Calculated properties

crystal & symmetry & case & experiment & method & remark & result \\
\hline
monoclinic AgPt3Au2 & #5 & under biaxial strain of +0.8% in the (001) plane & - & SevenNet-0 (machine-learned potential) & - & energy relative to the unstrained structure 1.211 meV/atom; ⟨σ∥⟩ (tension positive) 1.413 GPa \\
trigonal PbSb4Te7 & #164 & - & - & MACE-MPA-0 (machine-learned potential) & doubtful: it includes the strain energy of another functional's geometry & E_f -0.2 eV/atom \\
CoRuCu & P3m1 & - & - & MACE-MPA-0 (machine-learned potential) & without LO-TO splitting & highest Γ-point phonon frequency 226 cm^-1 \\
Al2SeS & Pmn21 & -0.8% uniaxial strain along [100] & - & PET-OMat-S (machine-learned potential) & - & mean atomic volume 25 Å³ per atom \\
cubic indium bismuthide & #221 & - & - & LDA & - & density of electronic states g(E) within roughly 0.2 eV on either side of the Fermi level 0.623 states/eV per atom; average Fermi velocity 10.83 10⁵ m/s \\
tetragonal Y3Al2 & #136 & uniaxial strain ε = +1.2% along [001] & - & SevenNet-l3i5 (machine-learned potential) & - & energy relative to the unstrained structure 0.226 meV/atom; uniaxial stress (tension positive) 0.220 GPa \\
trigonal WMoS2Se2 & #156 & under biaxial strain of +3% in the (0001) plane & - & PBE+D3(BJ) & - & perpendicular strain ε⊥ along the (0001) normal -1.033 % \\
orthorhombic K3CuMnO4 & #63 & - & - & PBE+U & - & E_f -1.6 eV/atom \\
tantalum disulfide & - & sheet, isotropic in-plane strain of +0.75% & - & PBEsol & - & mean NN distance 2.462 angstrom; thickness between the outermost atoms 3.044 angstrom; minimum distance from S to its nearest neighbors 2.462 angstrom; longest S bond length in the first coordination shell 2.462 angstrom \\
orthorhombic In3NSb2 & #71 & external pressure of 4.5 GPa & - & WC & - & density of electronic states g(E) within roughly 0.2 eV on either side of the Fermi level 0.320 states/eV per atom \\
cubic Hf3N4 & I-43d & - & - & MACE-MPA-0 (machine-learned potential) & - & E_f -1.7 eV/atom \\
MgZnO2 & P-4m2 & - & - & PBEsol & - & a-axis lattice constant 3.238 angstrom; c lattice constant 9.039 angstrom; calculated density 4.265 g cm⁻³; mean NN distance 1.971 angstrom \\
rhombohedral Li2NbBiO6 & #146 & under biaxial strain of +1.2% in the (0001) plane & - & PBEsol & - & energy relative to the unstrained structure 1.558 meV/atom; ⟨σ∥⟩ (tension positive) 2.192 GPa \\
rhombohedral PbFe2TiO6 & #146 & - & - & AM05 & - & total magnetic moment per atom 0.0 μB per atom \\
monoclinic TiNbO4 & #4 & - & - & PBE & - & total magnetic moment per atom 0.1 μB per atom \\
triclinic ordered Hf0.75Zr0.25O2 & #2 & P-1 ordering, 46% unlike pairs & - & PBE & doubtful: it includes the strain energy of another functional's geometry & E_f -3.5 eV/atom \\
trigonal MgSn2SSe2 & #164 & - & - & PET-OMat-S (machine-learned potential) & without LO-TO splitting & highest Γ-point phonon frequency 244 cm^-1 \\
monoclinic AuInSn & #8 & under biaxial strain of +2% in the (001) plane & - & LDA & - & mean atomic volume 24 Å³ per atom \\
tetragonal Ba2ZrPbO6 & #123 & - & - & PBE & - & G_VRH 75.75 GPa; aggregate Young's modulus Y (VRH) 189.2 GPa; elastic stiffness constant C11 244.2 GPa; elastic stiffness constant C12 68.10 GPa; elastic stiffness constant C13 67.38 GPa \\
orthorhombic BaPbZr2O6 & #25 & +2.25% shear, axes [001] and [100] & - & PBE & - & CBM effective mass 0.69 m0 \\
monoclinic Ta2MoVC4 & #12 & - & - & r2SCAN & - & theoretical band gap 0.0 eV \\
hexagonal NaMg14Nb & #187 & - & - & PBEsol & - & mean atomic volume 22 Å³ per atom \\
MoN & P63/mmc & +2% biaxial strain in the (0001) plane, other dimensions held & - & revPBE & - & DOS at the Fermi level 0.429 states/eV per atom; energy relative to the unstrained structure 19.16 meV/atom; ⟨σ∥⟩ (tension positive) 13.94 GPa \\
cubic double perovskite Rb2AgSbBr6 & - & lattice fixed to that of K2AgSbBr6 & - & r2SCAN & - & CBM effective mass 0.28 m0 \\
InGaSe2 & I222 & +3.6% biaxial strain in the (001) plane, other dimensions held & - & LDA & - & theoretical min. direct gap 0.211 eV \\
tetragonal Cu2InGaSe4 & #82 & under biaxial strain of -1% in the (001) plane & - & LDA & - & mean atomic volume 22 Å³ per atom \\
Ga2O3 & R3m & - & Ga2O3 (C2/m): volume = 10.44 Å³/atom (273 K, diffraction) & LDA & - & mean atomic volume 10 Å³ per atom \\
monoclinic Y4Sc3InN8 & #10 & uniaxial strain ε = -2% along [001] & - & PBEsol & - & energy relative to the unstrained structure 5.411 meV/atom; uniaxial stress (tension positive) -6.537 GPa \\
monoclinic CoPtNi2Si4 & #6 & uniaxial strain ε = +2% along [001] & - & MS2 & - & theoretical band gap 0.0 eV \\
trigonal InAlB2N4 & #156 & - & - & r2SCAN+rVV10 & - & density of electronic states g(E) within roughly 0.2 eV on either side of the Fermi level 0.268 states/eV per atom \\
MgZnGeSb2 & P-6m2 & - & - & TPSS & - & density of electronic states g(E) within roughly 0.2 eV on either side of the Fermi level 0.372 states/eV per atom \\
monoclinic ordered TiSi0.25Ge0.75 & #8 & - & - & r2SCAN+rVV10 & - & density of electronic states g(E) within roughly 0.2 eV on either side of the Fermi level 0.718 states/eV per atom \\